Simulation summary

DFT (PBEsol) run on CSSiZn (space group R3m, rhombohedral) (remark: without LO-TO splitting) finished: highest zone-center phonon = 681 cm-1
DFT-LDA run on alpha-GeTe, antimony incorporated on the tellurium sublattice, 1 in 16 finished: substitution energy = 0.63 eV
DFT (PBEsol) run on As₂Se₃, neutral antisite selenium on the arsenic sublattice in a sheet, 30-atom cell (remark: doubtful) finished: ionization potential = 4.94 eV
DFT (PBE) run on ordered Ca₀.₂₅Sr₀.₇₅ (space group Pm3̄m, cubic) finished: lattice constant a = 5.906 Å, density = 2.442 g/cm³, mean distance to the nearest neighbour = 4.176 Å, shortest distance between two atoms = 4.176 Å
PBE0@PBE run on HfZrO4 (space group Pc), (010) surface, 10.5 Å film finished: calculated smallest direct gap = 6.560 eV
PET-OMat-S (machine-learned potential) run on (001)-oriented Cu₃Ni₂ surface (space group C2/m, monoclinic), 3.9 Å film finished: surface energy = 2.39 J/m2
DFT (PBE) run on (112̄0)-oriented MgPbSeTe surface (space group R3m, rhombohedral), 6.4 Å film finished: ionization potential = 4.65 eV
optB88-vdW run on (100)-oriented AlGa₂Sb₃ surface (space group Imm2, orthorhombic), 4.3 Å film finished: electron affinity = 3.73 eV
DFT (PBE) run on GeNb₂Se (space group Imm2, orthorhombic) finished: lattice constant a = 3.434 Å, lattice constant b = 3.556 Å, lattice constant c = 11.70 Å, density = 7.845 g/cm³, mean distance to the nearest neighbour = 2.635 Å, shortest distance between two atoms = 2.631 Å
MACE-MPA-0+D3(BJ) (machine-learned potential) run on SiGe (space group R-3m), In substituting for Si, 1 in 14 finished: substitution energy = 0.94 eV
AM05 run on ordered Hf₀.₇₅Ti₀.₂₅C (space group Cmmm, orthorhombic), zirconium incorporated on the titanium sublattice, 1 in 4 finished: density of states within about 0.4 eV of the Fermi level = 0.154 states/eV per atom
vdW-DF-C09 run on (010)-oriented O₄TaTi surface (space group Cmmm, orthorhombic), 13.6 Å film (remark: doubtful: it includes the strain energy of another functional's geometry) finished: surface energy = 0.88 J/m2
DFT (PBE) run on (100)-oriented CoIrNiSi₆ surface (space group I4mm, tetragonal), 5.8 Å film finished: density of states within about 0.2 eV of the Fermi level = 0.400 states/eV per atom
SevenNet-l3i5 (machine-learned potential) run on Na2SiO3 (space group Cmc21) finished: formation energy = -2.36 eV/atom [expt.: formation enthalpy = -1520 kJ/mol (298 K)]
DFT (PBE) run on (100)-oriented Na₃PSe₄ surface (space group P4̄2₁c, tetragonal), 18.4 Å film finished: calculated smallest direct gap = 1.290 eV
PBE+D3(BJ) run on Ta2WMoS8 (space group Pmm2), neutral Ta vacancy (site 2 of 2), 24-atom cell finished: density of states within about 0.4 eV of the Fermi level = 0.532 states/eV per atom
HSE06@PBE run on N₄Si₃, (0001)-oriented slab, about 7 Å thick, with Sb for the outermost N finished: electron affinity = 3.37 eV
PET-OMat-S (machine-learned potential) run on WMoSe2Te2 (space group P3m1), neutral Mo vacancy (next to 6 Se), 36-atom cell, from the pure elements (remark: doubtful: it includes the strain energy of another functional's geometry) finished: formation energy = 4.46 eV
DFT (PBE) run on B₂Ru₃Y (space group P6/mmm, hexagonal) finished: volume = 13.2 Å³/atom [expt.: volume = 13.13 Å³/atom (diffraction)]
r2SCAN meta-GGA run on AuPt (space group P6̄m2, hexagonal), lithium incorporated on the gold sublattice, 1 in 18 finished: density of states within about 0.4 eV of the Fermi level = 0.501 states/eV per atom
DFT (PBE) run on OPb (space group Pmn2₁, orthorhombic), 2D sheet, 4 layers finished: ionization potential = 4.51 eV
PET-OMat-S (machine-learned potential) run on CHfN₂Zr₂ (space group P3̄m1, trigonal) finished: volume = 12.3 Å³/atom
PET-MAD-S 1.6 (machine-learned potential) run on (110)-oriented MoReS₂Te₂ surface (space group Imm2, orthorhombic), 10.2 Å film finished: surface energy = 0.56 J/m2
rev-vdW-DF2 run on PbSnSe2Te (space group R3m), sheet, 2 layers finished: mean distance to the nearest neighbour = 2.855 Å, height between the outermost atoms = 17.55 Å, mean spacing of the layers = 10.00 Å
DFT (PBE) run on (112̄0)-oriented wurtzite CdTe surface, 11.7 Å film finished: surface energy = 0.18 J/m2
DFT (PBEsol) run on α-quartz SiO2 (space group P3221) finished: static dielectric constant = 4.6 [expt.: static permittivity = 4.5 (quartz, at 1.8 GHz)]
HSE06@PBE run on Rb2H4ZnCdO2I6 (space group P1) finished: calculated band gap = 3.74 eV
PBE+D3(BJ) run on CuPt-ordered Ga2PAs (space group R3m), (11-20) surface, 8.0 Å film finished: electron affinity = 3.97 eV
PBE+D3(BJ) run on Sn2PtSSe5 (space group Cm) finished: volume = 23.8 Å³/atom
DFT (PBEsol) run on Fe₂MnNi₉ (space group P4/mmm, tetragonal) finished: density of states within about 0.4 eV of the Fermi level = 0.851 states/eV per atom, spin polarisation near the Fermi level = -34.04 %, largest spin moment on one atom = 3.213 μB
DFT (PBEsol) run on HfTiVN3 (space group P3m1), neutral Hf vacancy, 24-atom cell, from the pure elements finished: formation energy = 2.28 eV
DFT (PBE) run on ordered Rh₂Sb₀.₅As₀.₅ (space group R3̄m, rhombohedral) (remark: doubtful: it includes the strain energy of another functional's geometry) finished: formation energy = -0.35 eV/atom